Computed values

O4SnZn2 (space group No. 227) (at the lattice parameters of Cd2SnO4) was studied in PBE, where its elastic stiffness constant C11 equals 20.75 GPa, its elastic stiffness constant C12 equals 71.56 GPa and its elastic stiffness constant C44 equals 63.25 GPa.
GeP2Pb (space group No. 156) (-2.4% equibiaxial strain in (0001)) was studied in PBE0, where its calculated min. direct gap equals 1.903 eV.
Within r2SCAN, ZB InP is found to have a volume per atom of 25.7 A^3/atom. When it is measured, the volume is 25.27 Å³/atom (diffraction).
Within CHGNet 0.3.0 (machine-learned potential), ordered Hf0.5Ti0.5Si (space group No. 26) (ε_[100] = +2.4%, uniaxial) is found to have a strain energy of 1.730 meV atom⁻¹ and a σ_uniaxial (tensile > 0) of 1.304 GPa.
Ge2Pt3SiTa3 (space group No. 174) (at the lattice parameters of Ta3Co3Ge2Si) was studied in PBE, where its calculated energy gap equals 0.00 eV.
Cs3I9Sb2 (space group No. 164) was studied in PBE (remark: without LO-TO splitting), where its highest optical phonon frequency at Γ equals 158 1/cm. Experiment gives Cs3I9Sb2 (P-3m1) a highest zone-centre phonon of 166.3 cm⁻¹ (layered polymorph, powder, 300 K, Raman spectroscopy).
TiTa (space group R-3m) was studied in MACE-MPA-0 (machine-learned potential), where its formation energy from the elements equals 0.14 eV/atom.
NiZnN2Cl2 (space group Amm2) was studied in PBE, where its calculated energy gap equals 0.00 eV.
Co3S4 (space group Fd-3m) (+2.25% biaxial strain in the (001) plane, other dimensions held) was studied in PBEsol, where its average DOS within approximately ±0.4 eV of the Fermi level equals 0.652 states/eV per atom, its strain energy equals 14.29 meV atom⁻¹ and its average in-plane normal stress (+ tensile, − compressive) equals 7.082 GPa.
Cs2N2SeZn3 (space group No. 191) (pressurized to 4.5 GPa) was studied in HSE06@PBE, where its calculated min. direct gap equals 1.412 eV.
Within PBE+D3(BJ), HfTaSSe3 (space group P3m1) is found to have a volume per atom of 21.8 A^3/atom.
Within PBE+D3, ordered Cd0.75Hg0.25S0.75Se0.25 (space group No. 6) (ε_[001] = +3%, uniaxial) is found to have a calculated min. direct gap of 0.494 eV.